magnesium tin selenide Mg2SnSe4 in I-42m | PBEsol | bulk modulus: 24 GPa
W2Se2STe in Cm | HSE06 | computed energy band gap: 1.0 eV
hafnium zirconium titanium arsenide HfZrTi2As2 in I4mm | PBEsol (remark: without LO-TO splitting) | highest phonon wavenumber at q = 0 (without LO–TO splitting): 358 cm-1
hexagonal close-packed Ru, +1.5% axial strain in the [0001] direction | HSE06 (remark: without LO-TO splitting) | highest phonon wavenumber at q = 0 (without LO–TO splitting): 243 cm-1
Zr3Ti3Al2Si in P-62m | r2SCAN | heat of formation: -0.5 eV per atom
CaFePtSi2 in I-4m2 | HSE06 | DOS within ~0.2 eV of EF: 0.244 states/eV per atom | shear modulus (VRH average): 92.19 GPa | VRH Young's modulus: 223.8 GPa | elastic constant C11: 270.0 GPa | elastic constant C12: 70.74 GPa | elastic constant C13: 70.21 GPa
intermetallic WRu3 in Pmmn | HSE06 (remark: doubtful: it includes the strain energy of another functional's geometry) | total-energy difference E − E_P63/mmc: 22.68 meV atom⁻¹
GaB4As4Sb in Imm2 | HISS | computed minimum direct band gap: 0.980 eV | hole conductivity effective mass (directional harmonic mean): 0.234 m₀
magnesium lanthanum iridium germanide MgLaIrGe2 in I-4m2 | PBEsol | ρλ figure of merit for basal-plane transport: 23.10 10⁻¹⁶ Ω m² | ρλ figure of merit for c-axis transport: 19.62 10⁻¹⁶ Ω m² | Poisson's ratio (Hill): 0.271 | longitudinal sound velocity vl (polycrystalline): 4.680 km/s | polycrystalline shear wave velocity: 2.623 km/s | Debye temperature from elastic constants: 324.5 K
Sn3SbO4F3 in R3 | r2SCAN | heat of formation: -1.8 eV per atom
niobium molybdenum silicide NbMoSi4 in C2/m | PBEsol (remark: without LO-TO splitting) | highest phonon wavenumber at q = 0 (without LO–TO splitting): 395 cm-1
Mg2Sn2GeO8 in C2 | MACE-MPA-0+D3(BJ) (machine-learned potential) | atomic volume: 12 Å³/atom
lead zinc sulfide PbZnS2 in Pmn21 | LDA (remark: doubtful: it relaxed to a cell whose proportions differ from the given one's by over 8%) | heat of formation: -0.7 eV per atom
titanium platinum silicide Ti2PtSi2 in Immm | AM05 | heat of formation: -0.9 eV per atom
β-WB | LDA | atomic volume: 10 Å³/atom; vs measured: WB (I41/amd): volume = 10.27 Å³/atom (diffraction)
Pb5SnS4Se2 in P-3m1, +2.4% equibiaxial strain in (11-20), other strain components zero | r2SCAN | frequency of the lowest Γ-point optical mode (negative values denote imaginary frequencies): -83.52 cm-1
radium gallium hydride RaGa2H6 in R3m | HSE06+D3(BJ) | computed energy band gap: 3.2 eV
intermetallic KBaHgBi in F-43m | PBEsol (remark: doubtful) | relative permittivity εr (electronic contribution, averaged over directions): 20.65 | mean κ_lat (T = 300 K): 0.439 W m-1 K-1 | Tr(κL)/3 at 300 K with zero isotopic mass variance: 0.440 W m-1 K-1 | long-wavelength index of refraction (isotropic average): 4.544
rubidium magnesium cadmium fluoride Rb2MgCdF6 in Fm-3m, biaxial ε∥ = +2.25%, (001) plane | PBEsol | frequency of the lowest Γ-point optical mode (negative values denote imaginary frequencies): 60.93 cm-1 | relative permittivity εr (electronic contribution, averaged over directions): 2.331 | long-wavelength index of refraction (isotropic average): 1.527 | birefringence Δn (ne − no): -0.002
Mg2C3 in Pnnm, -2.4% biaxial strain in the (001) plane | r2SCAN | maximum distance from C to its first-shell neighbors: 1.319 Å | strain component in the direction normal to (001): 2.216 %
LaScGeO5 in C2/c | PBEsol | heat of formation: -2.9 eV per atom
SrPdCd4 in F-43m | SevenNet-0 (machine-learned potential) (remark: without LO-TO splitting) | highest phonon wavenumber at q = 0 (without LO–TO splitting): 192 cm-1
K6Au2IBr3 in C2 | LDA (remark: doubtful: it includes the strain energy of another functional's geometry) | heat of formation: -1.3 eV per atom
nickel indium tin antimonide Ni2In2SnSb in P-4m2, using the Au2In2SnSb cell parameters | HISS | DOS within ~0.2 eV of EF: 0.397 states/eV per atom
magnesium cadmium mercury selenide MgCdHgSe3 in P-4m2 | PET-OMAD-S (machine-learned potential) | atomic volume: 28 Å³/atom
Si5GeP8 in R-3m | MACE-MPA-0 (machine-learned potential) | atomic volume: 18 Å³/atom
hafnium vanadium oxide HfV2O in Cmmm | LAK | computed energy band gap: 0.0 eV
cerium iron germanide CeFeGe3 in I4mm, -2% axial strain in the [001] direction | LDA (remark: doubtful: the average over energy may be far from the value at the Fermi level itself, and can even change the other way) | DOS within ~0.2 eV of EF: 1.198 states/eV per atom
NiSbAs in P21/c | r2SCAN | computed energy band gap: 0.0 eV
Sc2PBi in P63/mmc | r2SCAN | frequency of the lowest Γ-point optical mode (negative values denote imaginary frequencies): 58.59 cm-1
α-BeO | PET-OMAD-S+D3(BJ) (machine-learned potential) | mean κ_lat (T = 300 K): 373.5 W m-1 K-1 | κL perpendicular to c at 300 K: 374.9 W m-1 K-1 | lattice contribution to the c-axis thermal conductivity at 300 K: 370.9 W m-1 K-1 | Tr(κL)/3 at 300 K with zero isotopic mass variance: 381.1 W m-1 K-1; vs measured: thermal conductivity = 240 W/(m K) (substrate ceramic), thermal conductivity = 370 W/(m K) (bromellite, in the basal plane), thermal conductivity = 250 W/(m K) (substrate)
intermetallic AlPdGa in P-6m2 | PBEsol | atomic volume: 15 Å³/atom